crystal & space group & case & theory & remark & result & lab value \\
\hline
CaHfV2O8 & I-4m2 & (100) surface, 10.5 Å film & PBEsol & - & conduction band minimum below the vacuum level 4.94 eV & - \\
1T-PtS2 & P-3m1 & - & HSE06+D3(BJ) & - & single-crystal elastic constant C44 55.09 GPa; Poisson's ratio ν$_{H}$ in the Hill approximation 0.179 & - \\
B2 PdCu & Pm-3m & Re substituting for Cu, 1 in 16 & PBEsol & - & substitution energy 0.93 eV & - \\
Hf4BiAsP2 & P-6m2 & - & r2SCAN & - & a-axis length 3.767 angstrom; unit-cell parameter c 12.98 angstrom & - \\
AuSb & Pnma & (001) surface, 11.2 Å film & HSE06 & - & near-Fermi-level density of states (DOS, window half-width ≈ 0.4 eV) 0.389 states/eV per atom & - \\
Fe4GaSn2Ge & I4mm & - & PBEsol & - & near-Fermi-level density of states (DOS, window half-width ≈ 0.4 eV) 0.860 states/eV per atom; ΔH$_{mix}$ relative to Fe$_{4}$Ga$_{3}$Ge (P4/mmm) and Fe$_{4}$Sn$_{3}$Ge (P4/mmm) 0.464 meV/atom & - \\
Li$_{4}$Al$_{2}$Ga$_{2}$Te$_{5}$Se$_{3}$ & No. 1 & - & MS1 & - & effective mass of electrons 0.51 m₀ & - \\
Ti$_{5}$Rh$_{3}$ & No. 193 & molybdenum substituting for titanium (8-fold site), 1-in-20 replacement & PET-OMat-S (machine-learned potential) & - & substitution energy 0.69 eV & - \\
Fe$_{5}$B$_{2}$Si & No. 140 & magnesium substituting for silicon, 1-in-4 replacement & r2SCAN+rVV10 & doubtful: it includes the strain energy of another functional's geometry & substitution energy 2.91 eV & - \\
Ti$_{2}$Si & No. 189 & (10-10) surface, slab thickness = 5.9 Å & MACE-MPA-0 (machine-learned potential) & - & specific surface energy 2.08 J/m^2 & - \\
Hg$_{3}$S$_{2}$F$_{2}$ & No. 199 & oxygen substituting for fluorine, 6.25% O doping & r2SCAN & - & net spin magnetic moment per cell 1 μ_B; highest spin moment of any atom 0.560 μ_B & - \\
Nb$_{8}$NiPt$_{3}$ & No. 12 & - & optPBE-vdW & - & near-Fermi-level density of states (DOS, window half-width ≈ 0.4 eV) 0.825 states/eV per atom; ΔH$_{mix}$ relative to Nb$_{2}$Pt (Fmmm) and Nb$_{2}$Ni (Fmmm) -4.018 meV/atom & - \\
LiLa$_{2}$FeO$_{6}$ & No. 148 & neutral lithium interstitial, 40-atom simulation cell & HSE06 & not the ground state; doubtful & calculated maximum gap around the Fermi energy 1.900 eV & - \\
ZrSn$_{2}$S$_{2}$Se$_{4}$ & No. 8 & - & PET-MAD-S 1.6+D3(BJ) (machine-learned potential) & - & E$_{form}$ -0.86 eV atom⁻¹ & - \\
ScF$_{3}$ & No. 221 & - & LDA & - & cell volume per atom 15.6 Å^3/atom & volume 16.15 Å³/atom (300 K, diffraction) \\
Nb$_{5}$Cu & No. 123 & - & PET-OMat-S (machine-learned potential) & without LO-TO splitting & highest-frequency Γ mode without LO–TO splitting 220 cm^-1 & - \\
Sr$_{2}$Pd$_{4}$As$_{3}$ & No. 119 & - & LDA & doubtful: it includes the strain energy of another functional's geometry & E$_{form}$ -0.82 eV atom⁻¹ & - \\
La$_{3}$SeO$_{3}$ & No. 148 & nitrogen substituting for oxygen, 4.17% N doping & r2SCAN & - & net spin magnetic moment per cell 1 μ_B; highest spin moment of any atom 0.030 μ_B & - \\
ScGe & No. 62 & neutral scandium interstitial, Sc-rich limit, 32-atom supercell & r2SCAN & - & formation enthalpy 4.79 eV & - \\
Ti$_{6}$CuGa$_{2}$ & No. 189 & - & PET-MAD-S 1.6 (machine-learned potential) & - & cell volume per atom 16.1 Å^3/atom & - \\
Hf$_{3}$NbRh$_{12}$ & No. 229 & - & r2SCAN & - & E$_{form}$ -0.76 eV atom⁻¹ & - \\
Ag$_{3}$CuIn & No. 62 & (100) surface, slab thickness = 13.9 Å & HSE06 & - & calculated energy gap 0.00 eV & - \\
Ti$_{2}$Pt$_{2}$NiCuAl$_{2}$ & No. 115 & manganese substituting for copper, 1-in-4 replacement & r2SCAN+rVV10 & doubtful: it includes the strain energy of another functional's geometry & substitution energy 0.03 eV & - \\
SiC & No. 44 & neutral silicon-on-carbon antisite defect (site 3 of 3), 30-atom simulation cell & AM05 & - & near-Fermi-level density of states (DOS, window half-width ≈ 0.4 eV) 0.144 states/eV per atom & - \\
Mn3N2 & R-3c & (0001) surface, 6.8 Å film & AM05 & doubtful: the result may owe much to the strain of another method's geometry & vacuum work function 4.91 eV & - \\
HfTiAsP & No. 164 & - & HSE06 & - & near-Fermi-level density of states (DOS, window half-width ≈ 0.2 eV) 0.210 states/eV per atom & - \\
Ba$_{2}$CN$_{2}$Br$_{2}$ & No. 12 & (010) surface, slab thickness = 4.6 Å & PBEsol & - & specific surface energy 0.31 J/m^2 & - \\
Ca$_{2}$MgSe$_{3}$ & No. 71 & (100) surface, slab thickness = 4.0 Å & r2SCAN & - & specific surface energy 0.65 J/m^2 & - \\
BaSrBiF$_{2}$ & No. 107 & (100) surface, slab thickness = 4.1 Å & LDA & doubtful & vacuum work function 3.09 eV & - \\
Fe$_{2}$AlB$_{2}$ MAB phase & - & zinc substituting for aluminum, 20% Zn doping & AM05 & - & near-Fermi-level density of states (DOS, window half-width ≈ 0.4 eV) 0.542 states/eV per atom; spin polarization ratio near the Fermi energy -7.02 %; net spin magnetic moment per cell 11.66 μ_B; highest spin moment of any atom 1.198 μ_B & - \\
CaLa2Pt2 & P4/mbm & (101) surface, 14.4 Å film & r2SCAN+SOC & - & calculated energy gap 0.00 eV & - \\
Nb$_{3}$S$_{4}$ & No. 176 & tellurium substituting for sulfur (6-fold site), 1-in-16 replacement & HSE06 & - & substitution energy 2.44 eV & - \\